DFT results

We ran HISS+SOC on Ba₂In₂Sr (space group P3̄m1) and found that its theoretical band gap is 0.00 eV. When defect chalcopyrite zinc thiogallate is calculated with PET-MAD-S 1.6 (machine-learned potential), the volume is 21.0 Å³/atom. We ran DFT (r2SCAN) on W2TaMo3 (space group P2/m) and found that its resistivity ρ at 300 K is 4.9 micro-ohm cm. When W2Mo2Se5Te3 (space group P3m1) is calculated with revTPSS, the effective mass of electrons is 0.77 m_e. We ran MACE-MPA-0 (machine-learned potential) on CsI₆K₂Tl₃ (space group Cm) and found that its Hill shear modulus is 4.98 GPa, its polycrystalline Young's modulus (Hill) is 12.90 GPa, its ω_max(Γ) of the simulation cell is 87.22 cm^-1, its alloy formation enthalpy from the R3m parent compounds KTlI₂ and CsTlI₂ is 3.624 meV per atom, its Poisson's ratio from the Hill-averaged bulk and shear moduli is 0.296 and its longitudinal wave velocity of the polycrystalline aggregate is 1.951 km s⁻¹. We ran rigid-ion Morse (force field) on SrAl₄O₇ (strontium dialuminate) (space group C2/c) (+2% biaxial strain in the (001) plane, other dimensions held) and found that its elastic strain energy is 7.499 meV per atom and its avg. in-plane stress (+ = tension) is 4.566 GPa. We ran WC on CdMgS₄Zn₂ (space group P4̄2m) and found that its volume is 21.3 Å³/atom. When AgBiOTe (space group P4/nmm) (+0.75% shear strain between [001] and [110]) is calculated with hybrid DFT (HSE06), the theoretical band gap is 0.58 eV. When BaLaMg2 (space group P4/mmm) is calculated with DFT (r2SCAN), the volume is 35.8 Å³/atom. We ran PET-OMat-S (machine-learned potential) on Mg5AsP7 (space group Cm) and found that its volume is 18.9 Å³/atom. When Al₂InN₄Sc (space group C2/m) (+1.6% biaxial strain in the (100) plane) is calculated with hybrid DFT (HSE06), the theoretical smallest valence-to-conduction band gap at the same k-point is 3.366 eV. We ran WC on HgLi₂SiTe₄ (space group I4̄2m) and found that its formation energy is -0.41 eV/atom. Experimentally, GaS (P63/mmc) has a volume of 21.57 Å³/atom (diffraction). We ran PBEsol+D3 on β-GaS (space group P63/mmc) and found that its volume is 20.9 Å³/atom. When F₂TeTh (space group Pmmn) is calculated with PET-OMat-S (machine-learned potential), the volume is 19.8 Å³/atom. We ran rigid-ion Morse (force field) on Ca₄O₈SiTi (space group Cmmm) and found that its ω_max(Γ) of the simulation cell is 959.0 cm^-1. In the lab, unstrained InSb (sphalerite, F-43m) shows a band gap of 0.18 eV (at Γ). When indium antimonide-I (+3.6% uniaxial strain along [110]) is calculated with DFT-PBEsol (remark: doubtful: the gap is so narrow that the bands may be crossed or inverted), the theoretical smallest valence-to-conduction band gap at the same k-point is 0.056 eV.